DFT results

rev-vdW-DF2 gives MoSn<sub>2</sub>S<sub>4</sub>Se<sub>2</sub> (C2/m) (+2% biaxial strain in the (001) plane) an electronic density of states near the Fermi level (within about 0.2 eV) of 0.497 states/eV per atom, a near-E<sub>F</sub> spin polarization of 22.08 %, a maximum spin magnetic moment on a single atom of 0.571 μ_B, a strain-induced change in total energy of 6.316 meV per atom and an avg. in-plane stress (+ = tension) of 2.238 GPa.
HSE gives V<sub>2</sub>CoIrSi<sub>2</sub> (P-4m2) an average volume per atom of 14.1 A^3/atom.
MACE-MPA-0 (machine-learned potential) predicts that CrMoPt<sub>2</sub>Ni<sub>12</sub> (Cmmm) (+3% shear strain between [001] and [010]) has a strain-induced change in total energy of 1.942 meV per atom and a shear stress of 1.726 GPa.
When unstrained BaCu2SiSe4 (trigonal) is measured, the band gap is 2.62 eV (single crystal). HSE predicts that BaCu<sub>2</sub>SiSe<sub>4</sub> (I222) (+1.6% uniaxial strain along [100], other dimensions held) has a calculated band gap of 1.78 eV.
In experiments on FeRh (Pm-3m), the saturation moment per atom is 1.85 μB (CsCl-type, polycrystal, 52.0 at.% Rh; high-temperature ferromagnetic phase, extrapolated to 0 K, magnetization). HSE gives B2 iron rhodium a net magnetic moment μ of 2.29 μ_B/atom.
r²SCAN+D3(BJ) predicts that C5Cl3BrOS (P21/c) has an average volume per atom of 19.8 A^3/atom.
LAK predicts that Sr3PtAl2InPb2 (Amm2) (remark: doubtful: it includes the strain energy of another functional's geometry) has a ΔE<sub>f</sub> of -0.54 eV atom⁻¹.
HSE gives Ir<sub>5</sub>Pd (P4/mmm) a second-order elastic constant C<sub>33</sub> of 517.0 GPa, a second-order elastic constant C<sub>44</sub> of 218.2 GPa, a Poisson's ratio from the Hill-averaged bulk and shear moduli of 0.263, a longitudinal sound speed in the polycrystalline material of 5.390 km s⁻¹, a polycrystalline transverse sound velocity of 3.059 km s⁻¹ and a θ<sub>D</sub> from the mean sound velocity of 419.1 K.
PET-OMAD-S (machine-learned potential) predicts that HfZrB (P2<sub>1</sub>/m) (P21/m order with 64% unlike pairs) has a VRH shear modulus G of 52.83 GPa, a VRH-averaged elastic modulus E of 138.4 GPa, a maximum phonon frequency at Γ (simulation cell) of 754.3 cm⁻¹, a relative energy vs. P2/m ordering of -0.062 meV per atom, a Poisson's ratio from the Hill-averaged bulk and shear moduli of 0.310 and a longitudinal sound speed in the polycrystalline material of 4.471 km s⁻¹.
GAM gives Ti<sub>3</sub>Co<sub>2</sub>PtSi<sub>3</sub> (Cm) (remark: doubtful: it includes the strain energy of another functional's geometry) a ΔE<sub>f</sub> of -0.22 eV atom⁻¹.
r²SCAN+rVV10 predicts that MoAl<sub>5</sub> (R-3c) has an electronic density of states near the Fermi level (within about 0.4 eV) of 0.257 states/eV per atom and a total energy with respect to the P321 structure of 3.06 meV per atom.
When UGa2 (P6/mmm) is measured, the ordered moment is 3 μB (for U, neutron diffraction). r²SCAN gives UGa<sub>2</sub> (P6/mmm) (remark: doubtful: the cell's symmetry or starting geometry may have kept it from a lower structure) an electronic density of states near the Fermi level (within about 0.2 eV) of 0.806 states/eV per atom, an average electron speed at the Fermi level of 4.087 10⁵ m/s, a near-E<sub>F</sub> spin polarization of 29.54 % and a maximum spin magnetic moment on a single atom of 2.688 μ_B.
LAK gives NbCo<sub>2</sub>Pt (Fm-3m) a net magnetic moment μ of 0.94 μ_B/atom.
PET-OMat-S (machine-learned potential) gives HgMg<sub>2</sub>S<sub>3</sub> (P3m1) a bulk modulus B of 53 GPa.
When GeSb4Te7 (amorphous) is measured, the optical gap is 0.5 eV (film, optical transmission). B1WC gives hexagonal GST147 (P-3m1) (+6.75% shear strain between [11-20] and [1-100]) (remark: doubtful) a calculated band gap of 0.45 eV.
DFT-LDA predicts that ordered In<sub>0.5</sub>Ga<sub>0.5</sub>As<sub>0.25</sub>Sb<sub>0.75</sub> (P3m1) has a ΔE<sub>f</sub> of -0.08 eV atom⁻¹.
GGA-PBEsol predicts that Cs<sub>2</sub>BaCd<sub>2</sub>S<sub>4</sub> (C2/m) (remark: doubtful) has a hole effective mass (harmonic mean over directions) of 1.508 m_e.
optPBE-vdW predicts that Ni<sub>3</sub>Pt<sub>5</sub>Si<sub>4</sub> (I-42m) (I-42m order with 75% unlike pairs) has an electronic density of states near the Fermi level (within about 0.4 eV) of 0.412 states/eV per atom.
HSEsol predicts that Ba<sub>2</sub>CdF<sub>6</sub> (I4/mmm) has a calculated smallest direct gap of 6.924 eV.
r²SCAN gives Sn<sub>2</sub>Zn<sub>3</sub>Se<sub>3</sub>Te<sub>2</sub> (R-3m) an average volume per atom of 23.9 A^3/atom.
r²SCAN predicts that MgSnPSb (I2<sub>1</sub>2<sub>1</sub>2<sub>1</sub>) has a hole effective mass (harmonic mean over directions) of 0.229 m_e.
HSE predicts that SrAuGa<sub>6</sub> (P4/mmm) (remark: doubtful: it includes the strain energy of another functional's geometry) has a ΔE<sub>f</sub> of -0.37 eV atom⁻¹.
r²SCAN gives Au<sub>5</sub>Zn<sub>4</sub>Al (P4/mmm) (on the lattice of Pd5Zn4Al) an electronic density of states near the Fermi level (within about 0.2 eV) of 0.210 states/eV per atom.
As measured, In2O3 (R-3c) has a volume of 12.61 Å³/atom (diffraction). r²SCAN predicts that diindium trioxide (C2/m) has an average volume per atom of 12.3 A^3/atom.
GGA-PBEsol predicts that ordered ZnS<sub>0.25</sub>Se<sub>0.75</sub> (Pmn2<sub>1</sub>) has an average volume per atom of 21.6 A^3/atom.
GGA-PBEsol gives Ca<sub>3</sub>Ag<sub>3</sub>As<sub>2</sub>Sb (P-62m) a bulk modulus B of 67 GPa.
WC predicts that ScRuC2 (P4/nmm) has an electronic density of states near the Fermi level (within about 0.2 eV) of 0.536 states/eV per atom.
GAM predicts that germanium carbide (P-6m2) has an electronic density of states near the Fermi level (within about 0.2 eV) of 0.347 states/eV per atom, an average electron speed at the Fermi level of 10.14 10⁵ m/s and a total energy with respect to the R3m structure of 1292 meV per atom.
GGA-PBEsol predicts that Ni3Cu7 (C2/m) has a calculated band gap of 0.00 eV.
optB88-vdW gives NbNi<sub>2</sub>Al<sub>8</sub> (Immm) (+3% biaxial strain in the (100) plane) (remark: doubtful: the average over energy may be far from the value at the Fermi level itself, and can even change the other way) an electronic density of states near the Fermi level (within about 0.4 eV) of 0.319 states/eV per atom.
PET-OMAD-S (machine-learned potential) predicts that Al<sub>5</sub>SiS<sub>4</sub> (I4/m) has a second-order elastic constant C<sub>44</sub> of 36.76 GPa, a Poisson's ratio from the Hill-averaged bulk and shear moduli of 0.241, a longitudinal sound speed in the polycrystalline material of 6.181 km s⁻¹, a polycrystalline transverse sound velocity of 3.609 km s⁻¹ and a θ<sub>D</sub> from the mean sound velocity of 465.3 K.
SevenNet-0 (machine-learned potential) gives La<sub>2</sub>Pd<sub>4</sub>Al<sub>3</sub>Si (P-4m2) a bulk modulus B of 97 GPa.